Simulation summary

Q: What does SevenNet-l3i5 (machine-learned potential) give for NiAs-type CuSn [P6_3/mmc, No. 194] (at 6 GPa)?
A: The cell volume per atom is 18.0 Å3/atom.
Experimentally, CuSn (P63/mmc) at ambient pressure has a volume of 19.33 Å³/atom (diffraction).

Task: estimate the MACE-MPA-0 (machine-learned potential) result for RuIrGeSi [P4mm].
Answer: cell volume per atom 13.6 Å3/atom

Task: estimate the r²SCAN result for AgCu2Ir [P4/mmm, No. 123].
Answer: cell volume per atom 13.5 Å3/atom

Task: estimate the rSCAN result for BiFeV [F-43m, No. 216].
Answer: cell volume per atom 17.1 Å3/atom

Q: What does EAM (force field) give for Al4Co [I4/m, No. 87]?
A: The cell volume per atom is 15.5 Å3/atom.

Q: What does PBEsol give for Al3As2P [P3m1, No. 156]?
A: The cell volume per atom is 22.1 Å3/atom.

Q: What does WC give for Zr2N2S [P-3m1] (at 2 GPa)?
A: The cell volume per atom is 14.1 Å3/atom.
Measurements on Zr2N2S (P-3m1) at ambient pressure find a volume of 14.43 Å³/atom (diffraction).

Task: estimate the PBEsol result for B2 RuZr [Pm-3m, No. 221] ((001) plane strained biaxially by +1.5%).
Answer: cell volume per atom 17.2 Å3/atom
Measurements on unstrained RuZr (Pm-3m) find a volume of 17.21 Å³/atom (diffraction).